The (310) surface of Zn2Sn2As3P (space group C2) was studied in r2SCAN+rVV10, where its surface energy equals 0.91 J/m².
Within r2SCAN, GaAu3Ba4 (space group Pmm2, No. 25) is found to have a shear modulus of 11 GPa and a Young's modulus of 30 GPa.
The (111) surface of Fe6TcSi (space group Cmmm, No. 65) was studied in r2SCAN, where its surface energy equals 2.48 J/m².
SnPO5H (space group P-1, No. 2) was studied in G0W0 with the Bethe-Salpeter equation (from r2SCAN), where its calculated optical gap by G0W0 and the Bethe-Salpeter equation equals 6.04 eV, its energy of the lowest direct exciton by G0W0 and the Bethe-Salpeter equation equals 6.04 eV and its calculated binding energy of the exciton that the optical gap counts equals 0.76 eV.
Within HSE06, Pr2O2Te (space group I4/mmm, No. 139) (remark: 4f moments left out) is found to have a magnetic moment of 0.00 μB per atom.
AlZnON (space group Pmc21, No. 26) was studied in an optimally tuned hybrid with spin-orbit coupling, where its calculated band gap equals 4.17 eV.
Experimentally, TmPO4 (I41/amd) has a bulk modulus of 135 GPa (zircon, high-pressure powder XRD). Within r2SCAN+rVV10, TmPO4 (space group I41/amd) is found to have a bulk modulus of 171 GPa.
Within r2SCAN, In3HgNa4 (space group P-4m2, No. 115) is found to have a density of 5.53 g/cm³, an energy above competing phases of 2 meV/atom, a cohesive energy of 1.76 eV/atom and a states at Fermi level of 0.23 per eV per atom.
Within Boltzmann equation in r2SCAN, Mg3TeO6 (space group R-3, No. 148) is found to have a share of the lattice thermal conductivity that is tunnelling between modes at 300 K by the Boltzmann equation in r2SCAN of 7.21 %, a ratio of the best direction's lattice thermal conductivity to the worst's at 300 K by the Boltzmann equation in r2SCAN of 1.00, a lattice thermal conductivity in its worst direction at 300 K by the Boltzmann equation in r2SCAN of 8.35 W/(m K), a mean width of the phonons, as a share of their frequency, at 300 K by the Boltzmann equation in r2SCAN of 1.63 %, a mean lattice thermal conductivity at 300 K by the Boltzmann equation in r2SCAN of 8.36 W/(m K) and a mean lattice thermal conductivity in r2SCAN at 300 K in grains of 20 nm of 3.48 W/(m K).
GaTa4C2 (space group Cmcm, No. 63) was studied in r2SCAN, where its magnetic moment equals 0.00 μB per atom.
Within HSE06 with independent particles, at 193 nm, cryolite-type ScNa3F6 is found to have a birefringence at 193 nm, if that lies below the direct gap, on HSE06's bands of 0.007 and a refractive index at 193 nm, if that lies below the direct gap, on HSE06's bands of 1.47.
Within r2SCAN+rVV10, InGeTe (space group P3m1) is found to have a formation energy of 0.02 eV per atom.
Within HSE06, chalcopyrite AlCuSe2 (space group I-42d, No. 122) is found to have a magnetic moment of 0.00 μB per atom.
Within r2SCAN, the (001) surface of Ga11Se16 (space group P-4m2, No. 115) is found to have a work function of 4.76 eV.
Within the Boltzmann equation for a metal (r2SCAN, scaled by Ziman's formula, with PBEsol's spin-orbit correction), PtNbSi (space group Pnma, No. 62) is found to have a phonon-limited resistivity at 77 K by Ziman's formula in r2SCAN, with any correction for spin-orbit coupling of 22.77 μΩ cm.
Measurements on Al3Zr3C5 (P63/mmc) find a density of 5.02 g/cm³ (ceramic). Within r2SCAN, Al3Zr3C5 (space group P63/mmc, No. 194) is found to have a density of 5.13 g/cm³, an energy above competing phases of -3 meV/atom, a cohesive energy of 6.68 eV/atom and a states at Fermi level of 0.08 per eV per atom.
CuPd8Ge2 (space group Immm, No. 71) was studied in r2SCAN, where its shear modulus equals 46 GPa and its Young's modulus equals 127 GPa.
The (0001) surface of Pa2PrO6 (space group P-3m1, No. 164) was studied in r2SCAN, where its surface energy equals 1.07 J/m².
Ni2Gd2O5 (space group C2/c, No. 15) was studied in r2SCAN, where its volume equals 11.8 Å³ per atom.
Within r2SCAN, the (201) surface of Fe8Co2Si (space group C2/m) is found to have a surface energy of 2.58 J/m².
Within Boltzmann equation in r2SCAN+U, CaCoTiAs3O12 (space group R3c, No. 161) (remark: without scattering by spins) is found to have a ratio of the best direction's lattice thermal conductivity to the worst's at 300 K by the Boltzmann equation in r2SCAN+U of 1.05, a lattice thermal conductivity in its worst direction at 300 K by the Boltzmann equation in r2SCAN+U of 1.45 W/(m K) and a mean lattice thermal conductivity in r2SCAN+U at 300 K of 1.50 W/(m K).
orthorhombic Bi2Se3 (space group Pnma, No. 62) was studied in strained cells' stresses (r2SCAN+rVV10), where its longitudinal modulus, as AMSET was given it equals 49 GPa.
Zr4YN4 (space group I4/m, No. 87) was studied in r2SCAN, where its magnetic moment equals 0.00 μB per atom.
Within r2SCAN, the (100) surface of chalcopyrite SnBeP2 is found to have a surface energy of 0.99 J/m².
SrCaCrP2O8 (space group P-1, No. 2) was studied in r2SCAN+U, where its formation energy equals -2.92 eV per atom.
The (114) surface of In5Bi2Te (space group I4/mcm) was studied in r2SCAN+rVV10, where its work function equals 4.27 eV.
delafossite AlCuO2 (space group R-3m, No. 166) was studied in r2SCAN, where its formation energy equals -2.29 eV per atom.
Within phonons alone in r2SCAN, at 300 K, Ga3Zr4Ge (space group Pmm2, No. 25) is found to have a mean free path of electrons at 300 K in r2SCAN, with any correction for spin-orbit coupling of 7.5 nm and a phonon-limited resistivity at 300 K in r2SCAN, with any correction for spin-orbit coupling of 22.64 μΩ cm.
Within r2SCAN, HgKI3 (space group Pna21, No. 33) is found to have an electronic permittivity of 4.10.
Within r2SCAN, the (104) surface of Au3NiSc4 (space group P4/mmm, No. 123) (spin-unpolarized) is found to have a work function of 3.65 eV.
CdCu2SiTe2Se2 (space group Fmm2, No. 42) was studied in derived from AMSET without the carriers' screening of phonons (r2SCAN's bands fitted to HSE06's, with spin-orbit coupling), and from the phonons' Boltzmann equation (r2SCAN), where its peak figure of merit with holes at 300 K for the calculated lattice equals 0.065.
ZnZr6Te2 (space group P-62m, No. 189) was studied in r2SCAN, where its phonon-limited resistivity at 300 K equals 83.9 μΩ cm.